DFT results

| Compound | Space group | System | Theory | Remark | Result | lab value |
|---|---|---|---|---|---|---|
| HfMoSi4 | P4/mmm | (110) surface, 6.8 Å film | r²SCAN | - | electron work function 4.09 eV | - |
| Ag3In | C2/m, no. 12 | substitutional Cd on the In site, 1-in-8 replacement | MS-B86bl | - | mean density of states in a window of roughly ±0.4 eV centred on EF 0.301 states/eV per atom | - |
| Ag3VSe4 | Pmn2_1, no. 31 | substitutional Mo on the vanadium site, 1-in-4 replacement | DD-RSH-CAM | - | calculated gap between the highest occupied and lowest unoccupied levels 0.602 eV; net spin magnetic moment per cell 1 μ_B; maximum spin magnetic moment on a single atom 0.768 μ_B | - |
| CmCl3 | P6_3/m, no. 176 | (0001) facet, thickness t = 8.2 Å | r²SCAN | - | maximum spin magnetic moment on a single atom 6.778 μ_B | - |
| K2NaCdF6 | I4/m, no. 87 | - | rMS-RPBEl | - | mean density of states in a window of roughly ±0.4 eV centred on EF 0.538 states/eV per atom | - |
| WMoGe4 | Cmmm, no. 65 | (010) facet, thickness t = 16.4 Å | r²SCAN | - | surface energy σ 1.61 J m-2 | - |
| CuHfP2 | P4/nmm | (100) surface, 10.6 Å film | r²SCAN | - | mean density of states in a window of roughly ±0.2 eV centred on EF 0.332 states/eV per atom | - |
| Ta2V2CN3 | P3m1, no. 156 | - | HSE06 | - | mean density of states in a window of roughly ±0.4 eV centred on EF 0.419 states/eV per atom | - |
| Pd7Ge | Fm-3m, no. 225 | neutral vacancy on the Ge sublattice, Pd-rich limit, 32-atom supercell | r²SCAN | - | defect formation enthalpy ΔHf 1.28 eV | - |
| Cu2MnSiS4 | I-42m | (100) surface, 7.9 Å film | r²SCAN | - | valence band maximum below the vacuum level 5.73 eV | - |
| Ta3Mo4 | R-3m, no. 166 | (10-11) facet, thickness t = 11.4 Å | HISS | - | calculated band gap 0.00 eV | - |
| Cd5S4Se | I-4 | - | SOGGA | doubtful: it includes the strain energy of another functional's geometry | formation enthalpy -0.56 eV per atom | - |
| NiC4N6 | P42/mnm | - | TASK | - | maximum spin magnetic moment on a single atom 1.694 μ_B | NiC4N6 (Pnnm): ordered moment 2.21 μB (for Ni, neutron powder diffraction) |
| Ru4Cu3Al7 | P4/mmm, no. 123 | - | r²SCAN | - | lattice parameter along the a axis 3.045 Å; c-axis lattice parameter 19.87 Å | - |
| TaFePd14 | P4/mmm, no. 123 | neutral Fe on the Pd site (site 4 of 5), 32-atom host supercell | TM | - | mean density of states in a window of roughly ±0.4 eV centred on EF 0.905 states/eV per atom; DOS spin polarization near EF -14.02 %; net spin magnetic moment per cell 11.98 μ_B; maximum spin magnetic moment on a single atom 3.259 μ_B | - |
| BaAgCuSb2 | - | (100) film, about 7 Å thick (on the ordered crystal's own axes), with Co for the outermost Cu | PBEsol | - | electron work function 3.74 eV | - |
| Mg12PtIn3 | P4/mmm, no. 123 | neutral vacancy on the In sublattice (site 1 of 2), 32-atom host supercell | r²SCAN | - | mean density of states in a window of roughly ±0.4 eV centred on EF 0.400 states/eV per atom | - |
| Hf2TiRu6Fe3C3 | C2/m, no. 12 | - | PBEsol | - | volume per atom 12.2 Å³/atom | - |
| SrYCuS3 | P21/m | (010) surface, 5.8 Å film | PBEsol | - | surface energy σ 0.98 J m-2 | - |
| PdF4 | Fdd2, no. 43 | (100) facet, thickness t = 11.5 Å | HISS | - | EA 8.58 eV | - |
| Zr4NiZn3 | P4/mmm | - | PBEsol | - | frequency of the lowest Γ-point optical mode (negative values denote imaginary frequencies) 60.54 cm-1 | - |
| AgHg2InSe4 | I-42m, no. 121 | neutral vacancy on the In sublattice, 32-atom supercell, elemental reference states | PBEsol | - | defect formation enthalpy ΔHf 3.35 eV | - |
| CaTi2IrO8 | Cmmm, no. 65 | neutral Ir on the Ti site, 24-atom host supercell | r²SCAN | - | average outward movement of the atoms coordinating the defect site -0.023 Å; maximum displacement of a host atom from its unrelaxed position 0.069 Å | - |
| MgZrZn2 | P4/mmm | - | MACE-MPA-0 (machine-learned potential) | - | formation enthalpy -0.21 eV per atom | - |